Calculated properties

Experiment gives CdS (P63mc) an electron affinity of 4.5 eV (approximate value). According to PBEsol, the (11-20) surface of wurtzite CdS in P63mc (10.3 Å film) has an EA of 4.33 eV.
Measurements on SiO2 (phase not stated) find an electron affinity of 0.9 eV. According to PBE, an α-cristobalite SiO2(001) slab in P41212, tetragonal (5.3 Å film) has an EA of 4.73 eV.
According to r2SCAN+D3(BJ), a two-dimensional (2D) nanosheet of Sb2STe2 in C2/m, monoclinic (2 layers) has an EA of 4.45 eV.
At the LDA level, a two-dimensional (2D) nanosheet of α-PtO2 in P-3m1, trigonal (1 layer) shows an EA of 5.83 eV.
At the PBEsol level, a PbFCl-type BaFI(100) slab (9.2 Å film) shows an EA of 1.48 eV.
In the lab, the (100) surface of Ga2O3 (C2/m) shows an electron affinity of 4 eV (single crystal, (100) face, photoemission spectroscopy). At the r2SCAN level, a β-Ga2O3(100) slab (17.9 Å film) shows an EA of 4.44 eV.
According to HSE06, a MgCd2Zn2Te5(11-20) slab in R3m, rhombohedral (8.9 Å film) has an EA of 3.33 eV.
In the lab, CuInSe2 (chalcopyrite, I-42d) shows an electron affinity of 4.26 eV. At the PBE+D3 level, a CuInSe2(100) slab in Pmn21, orthorhombic (6.2 Å film) shows an EA of 4.13 eV.